We ran SevenNet-0 (machine-learned potential) on MgTa2O6 (P42/mnm, tetragonal) and found that its ΔEf is -2.9 eV per atom.
We ran DFT-PBE on TiPtSi (F-43m) and found that its ΔEf is -0.9 eV per atom.
We ran LAK on antifluorite Rb2Te (Fm-3m, cubic) and found that its computed minimum direct band gap is 2.318 eV.
When LuInGaAlO6 (Cm) (-1.2% uniaxial strain along [010]) is calculated with DFT-PBEsol, the effective mass of electrons is 0.28 m0.
When RuCo11 (Pmm2, orthorhombic) is calculated with PW91, the total magnetic moment per atom is 1.4 Bohr magnetons per atom.
We ran DFT-PBE on V3Rh2PtGa3 (P-62m, hexagonal) and found that its volume is 14 Å^3/atom.
When LiSbS2 (R-3m, rhombohedral) is calculated with PET-MAD-S 1.6 (machine-learned potential), the volume is 20 Å^3/atom.
When ZrTi3Si4 (Pm) (+2.4% biaxial strain in the (100) plane) is calculated with PET-MAD-S 1.6 (machine-learned potential), the strain energy per atom is 15.73 meV per atom and the mean in-plane normal stress in the tension-positive convention is 6.467 GPa.
We ran PET-MAD-S 1.6 (machine-learned potential) on LaRh3Si2 (P6/mmm, hexagonal) and found that its lowest zone-centre optic mode frequency (negative when imaginary) is 63.26 cm⁻¹.
We ran DFT-PBEsol on CsKCl2 (R-3m) (-0.5% biaxial strain in the (0001) plane) (remark: without LO-TO splitting) and found that its highest Γ-point phonon frequency is 144 cm⁻¹.
When alpha-MoSi2 (at 6 GPa) is calculated with LAK, the volume is 13 Å^3/atom. As measured, MoSi2 (I4/mmm) at ambient pressure has a volume of 13.42 Å³/atom (diffraction).
We ran PET-OMat-S (machine-learned potential) on SiGe3O8 (Immm, orthorhombic) (under biaxial strain of -2% in the (001) plane) and found that its strain energy per atom is 16.00 meV per atom and its mean in-plane normal stress in the tension-positive convention is -14.33 GPa.
We ran DFT-r2SCAN on Cd6S4SeTe (P3m1, trigonal) (remark: doubtful: the gap is so narrow that the bands may be inverted) and found that its hole effective mass mh* harmonically averaged over directions is 0.292 m0.
When CaMg14Nb (P-6m2) (+1.6% biaxial strain in the (0001) plane) is calculated with DFT-PBE, the computed band-gap energy is 0.0 eV.
When ScBN2 (P3m1, trigonal) is calculated with PET-MAD-S 1.6 (machine-learned potential) (remark: without LO-TO splitting), the highest Γ-point phonon frequency is 1119 cm⁻¹.
When Sr2TiNbO6 (Fm-3m, cubic) ([110] axis strained by +1.5%, remaining dimensions unchanged) is calculated with DFT-PBEsol, the average nearest-neighbor distance ⟨dNN⟩ is 2.141 angstrom, the shortest Nb nearest-neighbour distance is 1.993 angstrom and the longest Nb–X distance (X = first-shell neighbor) is 2.005 angstrom.